| formula | space group | case | functional | G [GPa] | elastic modulus (E) [GPa] | observed |
|---|---|---|---|---|---|---|
| NaAuF4 | I4/mcm | - | r2SCAN | 20 | 52 | - |
| PbFCl-type NdSF | - | - | PBE | 48 | 125 | - |
| Li₃CaF₅ | Cmcm, orthorhombic | - | r2SCAN | 42 | 104 | - |
| BaAu₂Se₂ | Fmmm, orthorhombic | - | r2SCAN+rVV10 | 19 | 51 | - |
| EuGaGe | P6₃/mmc, hexagonal | - | r2SCAN | 43 | 103 | - |
| KBaAu₃Sb₂ | R3̄m, rhombohedral | without spin polarization | r2SCAN+rVV10 | 11 | 30 | - |
| inverse perovskite Sc₃InC | - | - | r2SCAN+rVV10 | 91.1 | 212 | - |
| MnGaSi | P4/nmm, tetragonal | - | r2SCAN | 135.1 | 325 | - |
| Au₃Al | Pm3̄m, cubic | - | r2SCAN | 24 | 68 | - |
| Na₂V₄O₁₁ | C2/m, monoclinic | - | r2SCAN+rVV10 | 38 | 98 | - |
| LaZn₂Al₂ | I4/mmm, tetragonal | - | PBE | 48.6 | 120 | - |
| CsNaTe₃ | Cmc2₁, orthorhombic | without spin polarization | r2SCAN+rVV10 | 4 | 11 | - |
| CuZnI₃ | C222₁, orthorhombic | - | r2SCAN+rVV10 | 12 | 31 | - |
| CdCo₂F₆ | Immm, orthorhombic | - | r2SCAN+rVV10 | 39 | 108 | - |
| YB₃C₃ | R3̄c, rhombohedral | - | r2SCAN | 103 | 256 | - |
| KNi₅BeAs₂ | P4/mmm, tetragonal | - | r2SCAN | 38.7 | 98 | - |
| Y₃Mg₁₃ | Im3̄m, cubic | - | PBE | 16 | 43 | - |
| RhSnS | P2₁/c, monoclinic | - | r2SCAN+rVV10 | 75 | 189 | - |
| LiTi₂O₂ | R3̄m, rhombohedral | - | r2SCAN | 97.6 | 238 | - |
| Sr3FeN3 | P63/m | - | r2SCAN | 36 | 90 | - |
| KRh₂Te₂ | I4/mmm, tetragonal | without spin polarization | r2SCAN+rVV10 | 21.1 | 55.2 | - |
| UFe₂P₂ | I4/mmm, tetragonal | without spin polarization | r2SCAN | 128 | 322 | - |
| TiOsSi | P6̄2m, hexagonal | - | r2SCAN | 112 | 291 | - |
| TlCu4Br5 | P3m1 | - | r2SCAN+rVV10 | 9 | 26 | - |
| GdB₆ (gadolinium hexaboride) | Pm3̄m, cubic | - | PBE | 97 | 244 | Young's modulus = 209 GPa (polycrystal, 96.7% dense) |
| FeAl3O6 | Pna21 | - | r2SCAN+U | 100.4 | 260 | - |
| ScZr₂NbAu₂ | P4/mmm, tetragonal | - | r2SCAN | 31 | 85 | - |
| Tl₄BaSnTe₄ | R3̄m, rhombohedral | - | r2SCAN+rVV10 | 12.3 | 31.6 | - |
| BaP2N4 | Ama2 | - | r2SCAN | 79 | 202 | - |
| Heusler Ni2MnSb | Fm-3m | - | r2SCAN | 29 | 81 | - |
| Li₃Lu₃SnGe₂ | P6̄2m, hexagonal | - | r2SCAN | 54.4 | 128 | - |
| MoAlB₄ | Immm, orthorhombic | - | r2SCAN | 169 | 416 | - |